[DD-RSH-CAM] O₂Se in P2₁2₁2₁: calculated minimum direct energy gap = 5.882 eV
[vdW-DF-cx] CsFrIn₂S₄ in C2 (remark: doubtful: it includes the strain energy of another functional's geometry): heat of formation = -1.01 eV per atom
[HSEsol] RuSrZn in P6̄m2 (remark: doubtful: it relaxed to a cell whose proportions differ from the given one's by over 8%): calculated VBM–CBM gap = 0.00 eV
[PET-OMAD-S+D3(BJ) (machine-learned potential)] α-AgGaO2 in R-3m: cell volume per atom = 11.7 Å³ per atom; vs lab value: AgGaO2 (Pna21): volume 13.59 Å³/atom (293 K, diffraction)
[PBEsol+U] GaNbO4 in I-4: calculated minimum direct energy gap = 5.112 eV
[HSE06 hybrid DFT] Al₂AuCuSe₄ in I4̄ (remark: without LO-TO splitting): maximum zone-center phonon frequency (no LO-TO splitting) = 369 cm⁻¹
[r2SCAN meta-GGA] AsIn₃N₂ in P3m1 (remark: without LO-TO splitting): maximum zone-center phonon frequency (no LO-TO splitting) = 539 cm⁻¹
[HSE06 hybrid DFT] CdGa4As4Te in R3m: calculated minimum direct energy gap = 0.457 eV
[HLE16] AgCl₆CsFrIn in F4̄3m: conduction-band effective mass = 0.40 m0
[HSEsol+SOC] La2Pd2GeAs in P-6m2: density of states N(E) averaged over approximately E_F ± 0.2 eV = 0.453 states/eV per atom
[DFT (PBEsol)] Cd4SSe2Te in Amm2: softest optical mode frequency at q = 0 (negative if unstable) = 25.94 cm⁻¹, direction-averaged lattice contribution to the thermal conductivity at room temperature = 3.994 W/(m K), Tr(κ_L)/3 at room temperature with zero isotopic mass variance = 4.045 W/(m K)
[HSE06 hybrid DFT] InMgPt in F4̄3m: incompressibility = 89 GPa
[GFN1-xTB (tight binding)] Si2C3 in I-4m2, at 10 GPa: cell volume per atom = 9.6 Å³ per atom
[LDA+SOC] Mg₄SSe₂Te in Amm2: heat of formation = -1.17 eV per atom
[HISS] ZnSiN2 in I-42d, +1% biaxial strain in the (110) plane: softest optical mode frequency at q = 0 (negative if unstable) = 192.5 cm⁻¹
[r2SCAN meta-GGA] Lu₂NS in R3m: cell volume per atom = 16.3 Å³ per atom
[DFT (PBEsol)] BGa₃In₂P₆ in Pmm2: softest optical mode frequency at q = 0 (negative if unstable) = 48.44 cm⁻¹, direction-averaged lattice contribution to the thermal conductivity at room temperature = 14.20 W/(m K), Tr(κ_L)/3 at room temperature with zero isotopic mass variance = 14.50 W/(m K)
[HSE06 hybrid DFT] chalcopyrite-type P₂SnZn, +2.4% (100) biaxial strain: calculated minimum direct energy gap = 1.369 eV; vs lab value: unstrained P2SnZn (I-42d): band gap 1.66 eV
[r2SCAN meta-GGA] CNNb₄P₂ in P3̄m1: heat of formation = -0.95 eV per atom
[DFT-LDA] CMoV in P2₁/m: density of states N(E) averaged over approximately E_F ± 0.2 eV = 0.486 states/eV per atom
[PET-OMAD-S (machine-learned potential)] AlGa₂SbTe₃ in Cm: incompressibility = 29 GPa
[HSE06 hybrid DFT] Au₂MgSrZn₂ in P3̄m1: calculated VBM–CBM gap = 0.00 eV
[DFT (PBEsol)] CaFO in C2/m: cell volume per atom = 12.9 Å³ per atom
[DFT (PBEsol)] ordered Mg₀.₇₅Zn₀.₂₅Se in R3̄m, under an applied pressure of 7.5 GPa (remark: without LO-TO splitting): maximum zone-center phonon frequency (no LO-TO splitting) = 359 cm⁻¹
[GFN1-xTB (tight binding)] 3R-MoS₂, +1.5% uniaxial strain parallel to [112̄0] (remark: doubtful: it relaxed to a cell whose proportions differ from the given one's by over 8%): calculated VBM–CBM gap = 0.97 eV
[PET-MAD-S 1.6+D3(BJ) (machine-learned potential)] BaGa₂H₆ in R3m (remark: without LO-TO splitting): maximum zone-center phonon frequency (no LO-TO splitting) = 1847 cm⁻¹
[r2SCAN meta-GGA] In2Ga3AlAs6 in P-4m2: lattice constant a = 4.107 Å, length of lattice vector c = 17.50 Å, ρ = 5.149 g/cm^3, average nearest-neighbor distance ⟨d_NN⟩ = 2.495 Å
[DFT (PBEsol)] Bi₂O₆Sr in P3̄1m: cell volume per atom = 16.0 Å³ per atom; vs lab value: volume 15.77 Å³/atom (diffraction)
[SOGGA11] AlGaNP in P3m1, -0.75% uniaxial strain parallel to [112̄0]: softest optical mode frequency at q = 0 (negative if unstable) = 69.01 cm⁻¹
[PET-OMAD-S (machine-learned potential)] Ti3Cu in P4/mmm (remark: without LO-TO splitting): maximum zone-center phonon frequency (no LO-TO splitting) = 236 cm⁻¹
[r2SCAN+D3(BJ)+SOC] CaZn3Al in I4mm, at 2 GPa: density of states N(E) averaged over approximately E_F ± 0.2 eV = 0.378 states/eV per atom
[r2SCAN meta-GGA] Li₂S₃SeTa₂ in P3m1, +1.5% uniaxial strain parallel to [11̄00]: lattice constant a = 3.419 Å, length of lattice vector c = 13.06 Å, ρ = 6.980 g/cm^3, average nearest-neighbor distance ⟨d_NN⟩ = 2.522 Å, shortest center-to-vertex distance in the Se coordination polyhedron = 2.593 Å, largest Se–ligand distance in the first coordination shell = 2.670 Å